DFT results

crystal, symmetry, system, functional, volume per atom [A^3/atom], measured
ordered BiSeI0.5Br0.5, "Pm, monoclinic", +1.6% uniaxial strain along [001], r2SCAN+D3(BJ), 34.1, -
MoPt2-type Ni2V, -, -, r2SCAN+rVV10, 11.0, volume 11.57 Å³/atom (diffraction)
InBNP, "P3m1, trigonal", at 7.5 GPa, PET-OMAD-S (machine-learned potential), 13.1, -
CuZr2As4, "P-4m2, tetragonal", +1.5% biaxial strain in the (001) plane, HISS, 18.5, -